{"formula": "Al2PSb", "sg": "P3m1", "xc": "DFT (LDA)", "m_e* [m₀]": 0.17}
{"formula": "Sb₂STe₂", "case": "ultrathin sheet, -0.75% in-plane biaxial strain", "xc": "DFT-PBEsol", "strain energy [meV atom⁻¹]": 1.040, "average in-plane stress σ_2D (+ tensile, − compressive) [N/m]": -0.677}
{"formula": "ordered TiSe₁.₅S₀.₅", "case": "ultrathin sheet, +4.5% in-plane biaxial strain", "xc": "DFT-PBE", "electron affinity (EA) [eV]": 5.64}
{"formula": "GeTi₂O₆", "sg": "C222, orthorhombic", "xc": "DFT-PBE", "volume [A^3/atom]": 19.4}
{"formula": "InAuCoZr", "sg": "P4mm, tetragonal", "xc": "DFT-PBE", "crystallographic density D_x [g/cm³]": 10.55, "mean nearest-neighbour (NN) spacing [Å]": 2.788, "unit cell dimension a [Å]": 3.283, "lattice parameter c [Å]": 6.742, "⟨d_NN⟩ (Co site, 9-fold coordination) [Å]": 2.813}
{"formula": "ordered Mg₀.₅Cd₀.₅Te", "sg": "R3m, rhombohedral", "xc": "SevenNet-l3i5 (machine-learned potential)", "lowest optical phonon frequency at Γ (imaginary shown as negative) [cm-1]": 30.78}
{"formula": "ZrCl₄ (zirconium chloride)", "sg": "P2/c, monoclinic", "xc": "PBE+D3(BJ)", "remark": "doubtful", "m_e* [m₀]": 3.22}
{"formula": "ordered CsSn₀.₅Ge₀.₅Cl₃", "sg": "P4/m, tetragonal", "xc": "DFT-PBEsol", "volume [A^3/atom]": 31.0}
{"formula": "ordered Mg₀.₂₅Zn₀.₇₅Te", "sg": "P3m1, trigonal", "xc": "HSE06@PBE", "calculated lowest direct band-gap energy E_dir [eV]": 1.988, "experiment": "Mg0.25Zn0.75Te (alloy, F-43m): band gap 2.4 eV (UV-vis-NIR transmittance)"}
{"formula": "Mg₂AsI", "sg": "R3m, rhombohedral", "case": "ε_[11-20] = +1.5%, uniaxial", "xc": "DFT-PBEsol", "strain energy [meV atom⁻¹]": 0.751, "σ (uniaxial, tension positive) [GPa]": 0.517}
{"formula": "BiGaO3", "sg": "R3c", "xc": "HSE06@PBE", "calculated band gap E_g [eV]": 4.29}
{"formula": "Rh₂LaGe₂", "sg": "I4/mmm, tetragonal", "xc": "DFT-PBEsol", "volume [A^3/atom]": 18.2}